{"formula": "orthorhombic tridymite (SiO2)", "sg": "C2221, #20", "xc": "Tersoff (force field)", "volume per atom [A^3/atom]": 15.7, "experiment": "volume = 15.08 Å³/atom (diffraction)"}
{"formula": "BN", "case": "sheet, +2% biaxial strain in its plane", "xc": "DFT-LDA", "E_strained − E_unstrained [meV per atom]": 23.26, "mean in-plane 2D stress (positive = tensile) [N/m]": 6.636}
{"formula": "InSb3SeTe5", "sg": "Cm", "xc": "MACE-MPA-0+D3(BJ) (machine-learned potential)", "E_f [eV atom⁻¹]": -0.14}
{"formula": "AgFeHf2F11", "sg": "C2/m, #12", "xc": "PBE+U", "maximum local spin moment [μ_B]": 3.800}
{"formula": "AgInPBr", "sg": "I212121, #24", "case": "under 4 GPa pressure", "xc": "GGA-PBEsol", "d_max from P to its first coordination shell [Å]": 2.425, "dilatation ΔV/V [%]": -8.798}
{"formula": "HfZr2TiN4", "sg": "Pmm2", "xc": "r²SCAN", "electronic density of states near the Fermi level (within about 0.2 eV) [states/eV per atom]": 0.281}
{"formula": "TaAs2", "sg": "I4/mmm, #139", "xc": "AM05", "remark": "doubtful: it includes the strain energy of another functional's geometry", "E_f [eV atom⁻¹]": -0.30}
{"formula": "orthorhombic CrVO4", "sg": "Cmcm, #63", "xc": "GGA-PBE", "unit-cell edge length a [Å]": 5.585, "lattice parameter b [Å]": 8.355, "c [Å]": 6.103, "ρ [g/cc]": 3.893, "average nearest-neighbor distance [Å]": 1.763, "shortest O nearest-neighbour distance [Å]": 1.669, "experiment": "a = 5.568, b = 8.208, c = 5.977 Å (orthorhombic CrVO4-type (phase III), 300 K, powder XRD, on the paper's own axes)"}